Calculated properties

MgCuAs (P6₃/mmc, no. 194) | PET-OMAD-S (machine-learned potential) | bulk modulus 77 GPa
BaSrCdF₆ (Imm2, no. 44) | r2SCAN | density 5.141 g/cm³ | mean distance to the nearest neighbour 2.417 Å | lattice constant a 4.114 Å | lattice constant b 5.838 Å | lattice constant c 12.14 Å | mean distance from the Cd site to its 8 nearest neighbours 2.399 Å
3R-WS2 (R3m), -1.2% biaxial strain in the (0001) plane | PET-MAD-S 1.6+D3(BJ) (machine-learned potential) | volume 17.5 Å³/atom; vs experiment: unstrained WS2 (R3m): volume = 17.74 Å³/atom (diffraction)
La4Mg3Ga (R-3m), at 2 GPa | r2SCAN | lattice constant a 5.446 Å | lattice constant c 26.75 Å | density 5.062 g/cm³ | mean distance to the nearest neighbour 3.265 Å | shortest distance from Ga to its first shell of neighbours 3.211 Å | longest distance from Ga to its first shell of neighbours 3.298 Å
PbZn4Te2Se3 (Cm), on the lattice of PbCd4Te2Se3 | HSE06 | calculated band gap 1.83 eV
Heusler MnCo₂Ge, -3% equibiaxial strain in (001) | r2SCAN | volume 11.2 Å³/atom
TiNb₄CN₄ (P3m1, no. 156) | r2SCAN | phonon-limited resistivity at 300 K 59.2 μΩ cm
VRuPtAu (Pmmm, no. 47) | r2SCAN (remark: doubtful) | lowest optical phonon at the zone centre (negative if imaginary) 92.63 cm⁻¹